hybrid DFT (HSE06) run on fluorite-type strontium chloride (space group Fm-3m, cubic) finished: calculated electronic band gap = 6.60 eV [experiment: band gap 7.5 eV (Cl K and L2)]
mBJ run on Mg2CaSb2 (space group P-3m1, trigonal), +1% biaxial strain in the (0001) plane finished: calculated electronic band gap = 1.07 eV